First-principles data

| Crystal | Symmetry | System | Theory | Remark | Result | lab value |
|---|---|---|---|---|---|---|
| Ga2AlP3 | P3m1 | - | DFT-LDA | - | softest optical mode frequency at q = 0 (negative if unstable) 72.99 cm⁻¹; mean electronic dielectric constant ε∞ 9.820; isotropically averaged refractive index n(λ → ∞) 3.134 | - |
| PtSSe | - | atomically thin sheet | r2SCAN meta-GGA | - | lattice parameter along the a axis 3.618 Å; unit-cell parameter b 6.270 Å; average nearest-neighbor distance 2.427 Å; thickness excluding van der Waals radii 2.652 Å; minimum first-shell distance around Se 2.496 Å; distance from Se to its farthest first-shell neighbor 2.508 Å | - |
| CuAsCl4 | C2/m | - | PET-OMat-S+D3(BJ) (machine-learned potential) | - | softest optical mode frequency at q = 0 (negative if unstable) -107.8 cm⁻¹ | - |
| LiAgSbNi3O8 | R3m | - | DFT (PBEsol) | - | E_f -1.06 eV atom⁻¹ | - |
| MoSnS4 | - | atomically thin sheet | RPBE | - | work function φ 5.70 eV | - |
| LaYAl2O6 | R32 | - | LAK | - | calculated electronic band gap 5.17 eV | - |
| Nb3TiO8 | C222 | - | SevenNet-0 (machine-learned potential) | doubtful: it relaxed to a cell whose proportions differ from the given one's by over 8% | softest optical mode frequency at q = 0 (negative if unstable) -105.7 cm⁻¹ | - |
| RhGe (rhodium germanide) | F-43m | - | PET-OMat-S (machine-learned potential) | - | cell volume per atom 21.0 Å3/atom | RhGe (Pnma): volume 15.01 Å³/atom (diffraction) |
| FePtLiNi | Pmmm | - | r2SCAN meta-GGA | - | magnetic moment per atom 1.03 μB/atom | - |
| L12 Cu3Au | Pm-3m | - | PBEsol+SOC | - | calculated electronic band gap 0.00 eV | band gap 0 eV (a metal, no gap) |
| Au2PdInSn4 | Pmn21 | at 0.5 GPa | DFT (PBE) | - | density of electronic states g(E) within roughly 0.4 eV on either side of the Fermi level 0.413 states/eV per atom | - |
| ordered PbGe0.25Sn0.75 | P2 | -2% uniaxial strain along [001] | LAK | - | density of electronic states g(E) within roughly 0.2 eV on either side of the Fermi level 0.139 states/eV per atom | - |